r2SCAN run on cubic ScFe4Ru (space group F-43m, no. 216) (remark: metallic, and in good metals electrons carry most of the heat) finished: bulk modulus divided by modulus of rigidity = 1.97, P-wave velocity VP = 6.24 km s⁻¹, transverse speed of sound = 3.43 km s⁻¹, average speed of sound = 3.83 km s⁻¹, Debye temperature TD = 477 K, minimum lattice thermal conductivity κ_min = 1.3 W/(m K)
r2SCAN run on orthorhombic SmMnB4 (space group Pbam, no. 55) (remark: metallic, and in good metals electrons carry most of the heat) finished: bulk modulus divided by modulus of rigidity = 0.99, P-wave velocity VP = 7.87 km s⁻¹, transverse speed of sound = 5.16 km s⁻¹, average speed of sound = 5.66 km s⁻¹, Debye temperature TD = 777 K, minimum lattice thermal conductivity κ_min = 2.2 W/(m K)
r2SCAN run on rhombohedral SrMg3 (space group R-3m, no. 166) (remark: metallic, and in good metals electrons carry most of the heat) finished: bulk modulus divided by modulus of rigidity = 1.60, P-wave velocity VP = 4.88 km s⁻¹, transverse speed of sound = 2.85 km s⁻¹, average speed of sound = 3.16 km s⁻¹, Debye temperature TD = 304 K, minimum lattice thermal conductivity κ_min = 0.61 W/(m K)
r2SCAN run on orthorhombic CuSeS (space group Pmn2_1, no. 31) (remark: metallic, and in good metals electrons carry most of the heat) finished: bulk modulus divided by modulus of rigidity = 2.60, P-wave velocity VP = 4.69 km s⁻¹, transverse speed of sound = 2.36 km s⁻¹, average speed of sound = 2.65 km s⁻¹, Debye temperature TD = 301 K, minimum lattice thermal conductivity κ_min = 0.76 W/(m K)
r2SCAN run on CaGeO3 perovskite (space group Pnma) finished: bulk modulus divided by modulus of rigidity = 1.71, P-wave velocity VP = 8.29 km s⁻¹, transverse speed of sound = 4.75 km s⁻¹, average speed of sound = 5.28 km s⁻¹, Debye temperature TD = 721 K, minimum lattice thermal conductivity κ_min = 2.1 W/(m K); vs observed: longitudinal speed of sound 8.15 km/s (perovskite, isotropic aggregate value), transverse speed of sound 4.59 km/s (perovskite, isotropic aggregate)
r2SCAN run on cubic V6CrAl (space group Pm-3, no. 200) (remark: metallic, and in good metals electrons carry most of the heat) finished: bulk modulus divided by modulus of rigidity = 2.11, P-wave velocity VP = 6.74 km s⁻¹, transverse speed of sound = 3.63 km s⁻¹, average speed of sound = 4.05 km s⁻¹, Debye temperature TD = 509 K, minimum lattice thermal conductivity κ_min = 1.4 W/(m K)
r2SCAN run on Mg3Ir2Cu (space group Cmmm) (remark: metallic, and in good metals electrons carry most of the heat) finished: bulk modulus divided by modulus of rigidity = 1.95, P-wave velocity VP = 4.70 km s⁻¹, transverse speed of sound = 2.59 km s⁻¹, average speed of sound = 2.89 km s⁻¹, Debye temperature TD = 350 K, minimum lattice thermal conductivity κ_min = 0.91 W/(m K)
r²SCAN+rVV10 run on triclinic C12H22CdCl2N4S2 (space group P-1, no. 2) finished: bulk modulus divided by modulus of rigidity = 2.61, P-wave velocity VP = 3.85 km s⁻¹, transverse speed of sound = 1.94 km s⁻¹, average speed of sound = 2.17 km s⁻¹, Debye temperature TD = 297 K, minimum lattice thermal conductivity κ_min = 0.90 W/(m K)
r²SCAN+rVV10 run on tetragonal K2MgSnSe4 (space group I-42m, no. 121) finished: bulk modulus divided by modulus of rigidity = 1.59, P-wave velocity VP = 3.46 km s⁻¹, transverse speed of sound = 2.02 km s⁻¹, average speed of sound = 2.25 km s⁻¹, Debye temperature TD = 221 K, minimum lattice thermal conductivity κ_min = 0.46 W/(m K)
r2SCAN run on hexagonal La3Ni2IrZn3 (space group P-62m, no. 189) (remark: metallic, and in good metals electrons carry most of the heat) finished: bulk modulus divided by modulus of rigidity = 2.89, P-wave velocity VP = 3.71 km s⁻¹, transverse speed of sound = 1.81 km s⁻¹, average speed of sound = 2.03 km s⁻¹, Debye temperature TD = 222 K, minimum lattice thermal conductivity κ_min = 0.55 W/(m K)
r2SCAN run on Ca2Pd2Pt (space group Immm) (remark: metallic, and in good metals electrons carry most of the heat) finished: bulk modulus divided by modulus of rigidity = 2.88, P-wave velocity VP = 4.07 km s⁻¹, transverse speed of sound = 1.98 km s⁻¹, average speed of sound = 2.23 km s⁻¹, Debye temperature TD = 241 K, minimum lattice thermal conductivity κ_min = 0.59 W/(m K)
r2SCAN run on triclinic Ba13Ca2 (space group P-1, no. 2) (remark: metallic, and in good metals electrons carry most of the heat) finished: bulk modulus divided by modulus of rigidity = 1.45, P-wave velocity VP = 2.27 km s⁻¹, transverse speed of sound = 1.36 km s⁻¹, average speed of sound = 1.50 km s⁻¹, Debye temperature TD = 112 K, minimum lattice thermal conductivity κ_min = 0.18 W/(m K)
r²SCAN+rVV10 run on Sr2Sc2Sb2S (space group I4/mmm) (remark: metallic, and in good metals electrons carry most of the heat) finished: bulk modulus divided by modulus of rigidity = 1.95, P-wave velocity VP = 4.48 km s⁻¹, transverse speed of sound = 2.47 km s⁻¹, average speed of sound = 2.75 km s⁻¹, Debye temperature TD = 269 K, minimum lattice thermal conductivity κ_min = 0.56 W/(m K)
r²SCAN+U run on BaEr2NiO5 (space group Immm) finished: bulk modulus divided by modulus of rigidity = 1.88, P-wave velocity VP = 5.55 km s⁻¹, transverse speed of sound = 3.10 km s⁻¹, average speed of sound = 3.45 km s⁻¹, Debye temperature TD = 432 K, minimum lattice thermal conductivity κ_min = 1.2 W/(m K)
r²SCAN+rVV10 run on monoclinic C8H6AgN3O2 (space group P2_1/c, no. 14) finished: bulk modulus divided by modulus of rigidity = 3.31, P-wave velocity VP = 3.23 km s⁻¹, transverse speed of sound = 1.50 km s⁻¹, average speed of sound = 1.69 km s⁻¹, Debye temperature TD = 233 K, minimum lattice thermal conductivity κ_min = 0.74 W/(m K)
r²SCAN+rVV10 run on C10H10Cl6N2O2U (space group P-1) finished: bulk modulus divided by modulus of rigidity = 3.05, P-wave velocity VP = 2.86 km s⁻¹, transverse speed of sound = 1.37 km s⁻¹, average speed of sound = 1.54 km s⁻¹, Debye temperature TD = 189 K, minimum lattice thermal conductivity κ_min = 0.53 W/(m K)
r2SCAN run on tetragonal Sr2Rh4GeAs3 (space group P-4m2, no. 115) (remark: metallic, and in good metals electrons carry most of the heat) finished: bulk modulus divided by modulus of rigidity = 2.70, P-wave velocity VP = 4.78 km s⁻¹, transverse speed of sound = 2.38 km s⁻¹, average speed of sound = 2.67 km s⁻¹, Debye temperature TD = 300 K, minimum lattice thermal conductivity κ_min = 0.75 W/(m K)
r²SCAN+rVV10 run on Hg2(H4TeO6)(H6TeO6)·2H2O (space group P-1) finished: bulk modulus divided by modulus of rigidity = 1.89, P-wave velocity VP = 2.86 km s⁻¹, transverse speed of sound = 1.59 km s⁻¹, average speed of sound = 1.77 km s⁻¹, Debye temperature TD = 243 K, minimum lattice thermal conductivity κ_min = 0.71 W/(m K)
r2SCAN run on tetragonal Y2Pt4Al3Si (space group P-4m2, no. 115) (remark: metallic, and in good metals electrons carry most of the heat) finished: bulk modulus divided by modulus of rigidity = 2.87, P-wave velocity VP = 4.68 km s⁻¹, transverse speed of sound = 2.28 km s⁻¹, average speed of sound = 2.57 km s⁻¹, Debye temperature TD = 292 K, minimum lattice thermal conductivity κ_min = 0.75 W/(m K)
r2SCAN run on hexagonal TiVCAs (space group P6_3mc, no. 186) (remark: metallic, and in good metals electrons carry most of the heat) finished: bulk modulus divided by modulus of rigidity = 1.47, P-wave velocity VP = 7.79 km s⁻¹, transverse speed of sound = 4.65 km s⁻¹, average speed of sound = 5.15 km s⁻¹, Debye temperature TD = 661 K, minimum lattice thermal conductivity κ_min = 1.8 W/(m K)
r2SCAN run on orthorhombic La3Mg4Pt4 (space group Immm, no. 71) (remark: metallic, and in good metals electrons carry most of the heat) finished: bulk modulus divided by modulus of rigidity = 3.32, P-wave velocity VP = 3.51 km s⁻¹, transverse speed of sound = 1.63 km s⁻¹, average speed of sound = 1.83 km s⁻¹, Debye temperature TD = 193 K, minimum lattice thermal conductivity κ_min = 0.47 W/(m K)
r2SCAN run on rhombohedral Mg2Rh3Ge2 (space group R3m, no. 160) (remark: metallic, and in good metals electrons carry most of the heat) finished: bulk modulus divided by modulus of rigidity = 2.49, P-wave velocity VP = 5.25 km s⁻¹, transverse speed of sound = 2.69 km s⁻¹, average speed of sound = 3.01 km s⁻¹, Debye temperature TD = 360 K, minimum lattice thermal conductivity κ_min = 0.95 W/(m K)
r²SCAN+rVV10 run on monoclinic Mn2TeSe3 (space group Pm, no. 6) (remark: metallic, and in good metals electrons carry most of the heat) finished: bulk modulus divided by modulus of rigidity = 2.17, P-wave velocity VP = 3.21 km s⁻¹, transverse speed of sound = 1.72 km s⁻¹, average speed of sound = 1.92 km s⁻¹, Debye temperature TD = 203 K, minimum lattice thermal conductivity κ_min = 0.47 W/(m K)
r2SCAN run on orthorhombic Ca3Cu2O5 (space group Immm, no. 71) finished: bulk modulus divided by modulus of rigidity = 1.80, P-wave velocity VP = 7.07 km s⁻¹, transverse speed of sound = 3.99 km s⁻¹, average speed of sound = 4.44 km s⁻¹, Debye temperature TD = 576 K, minimum lattice thermal conductivity κ_min = 1.6 W/(m K)
r2SCAN run on CrPd6Au (space group P4/mmm) (remark: metallic, and in good metals electrons carry most of the heat) finished: bulk modulus divided by modulus of rigidity = 3.30, P-wave velocity VP = 4.46 km s⁻¹, transverse speed of sound = 2.07 km s⁻¹, average speed of sound = 2.33 km s⁻¹, Debye temperature TD = 281 K, minimum lattice thermal conductivity κ_min = 0.78 W/(m K)
r2SCAN run on Co4Ni7Ir (space group P-1) (remark: metallic, and in good metals electrons carry most of the heat) finished: bulk modulus divided by modulus of rigidity = 2.08, P-wave velocity VP = 5.95 km s⁻¹, transverse speed of sound = 3.22 km s⁻¹, average speed of sound = 3.59 km s⁻¹, Debye temperature TD = 481 K, minimum lattice thermal conductivity κ_min = 1.4 W/(m K)
r2SCAN run on orthorhombic MnB4 (space group Immm, no. 71) (remark: metallic, and in good metals electrons carry most of the heat) finished: bulk modulus divided by modulus of rigidity = 1.11, P-wave velocity VP = 11.8 km s⁻¹, transverse speed of sound = 7.58 km s⁻¹, average speed of sound = 8.33 km s⁻¹, Debye temperature TD = 1280 K, minimum lattice thermal conductivity κ_min = 4.0 W/(m K); vs observed: MnB4 (monoclinic, P21/c): Debye temperature 1095 K (calorimetric, thermal-relaxation calorimetry)
r2SCAN run on cubic BaGa4Sn12 (space group Im-3, no. 204) (remark: metallic, and in good metals electrons carry most of the heat) finished: bulk modulus divided by modulus of rigidity = 4.23, P-wave velocity VP = 3.15 km s⁻¹, transverse speed of sound = 1.34 km s⁻¹, average speed of sound = 1.51 km s⁻¹, Debye temperature TD = 149 K, minimum lattice thermal conductivity κ_min = 0.35 W/(m K)
r2SCAN run on cubic MgNiRuIn (space group F-43m, no. 216) (remark: metallic, and in good metals electrons carry most of the heat) finished: bulk modulus divided by modulus of rigidity = 1.98, P-wave velocity VP = 5.35 km s⁻¹, transverse speed of sound = 2.94 km s⁻¹, average speed of sound = 3.28 km s⁻¹, Debye temperature TD = 396 K, minimum lattice thermal conductivity κ_min = 1.0 W/(m K)
r²SCAN+rVV10 run on hexagonal BaAuAs (space group P6_3/mmc, no. 194) (remark: metallic, and in good metals electrons carry most of the heat) finished: bulk modulus divided by modulus of rigidity = 1.68, P-wave velocity VP = 3.61 km s⁻¹, transverse speed of sound = 2.08 km s⁻¹, average speed of sound = 2.31 km s⁻¹, Debye temperature TD = 229 K, minimum lattice thermal conductivity κ_min = 0.48 W/(m K)
r²SCAN+U+rVV10 run on monoclinic MnF4 (space group P2_1/c, no. 14) finished: bulk modulus divided by modulus of rigidity = 1.34, P-wave velocity VP = 3.89 km s⁻¹, transverse speed of sound = 2.38 km s⁻¹, average speed of sound = 2.63 km s⁻¹, Debye temperature TD = 345 K, minimum lattice thermal conductivity κ_min = 0.94 W/(m K)
r²SCAN+rVV10 run on tetragonal Tl2CdGeTe4 (space group I-42m, no. 121) finished: bulk modulus divided by modulus of rigidity = 2.03, P-wave velocity VP = 2.50 km s⁻¹, transverse speed of sound = 1.36 km s⁻¹, average speed of sound = 1.52 km s⁻¹, Debye temperature TD = 143 K, minimum lattice thermal conductivity κ_min = 0.29 W/(m K)